At the DD-r²SCANH level, Tm4Ba3O9 [R3, rhombohedral] (remark: 4f levels left out) shows a calculated energy band gap of 6.21 eV. According to r2SCAN, molybdenum borosilicide T2 phase has a calculated energy band gap of 0.00 eV. In the lab, it shows a band gap of 0 eV (a metal, no gap).